According to PET-OMat-S (machine-learned potential), orthorhombic PdTiGe in Pnma has a mean atomic volume of 15.8 Å³ per atom. As measured, PdTiGe (P-62m) has a volume of 15.52 Å³/atom (293 K, diffraction).
According to r2SCAN+SOC, cubic Zn4FeHf in F-43m (remark: doubtful) has an electron effective mass of 4.62 m_0.
At the BLYP level, monoclinic AuCdTi2 in P21/m (4/4 SL) (remark: doubtful: it includes the strain energy of another functional's geometry) shows a ΔH_f of -0.18 eV per atom.
At the GGA-PBEsol level, monoclinic PtNiCo4 in P21/m (4/4 SL) shows a mean Pt–neighbor distance (12 nearest neighbors) of 2.559 angstrom and a mean Ni–neighbor distance (12 nearest neighbors) of 2.496 angstrom.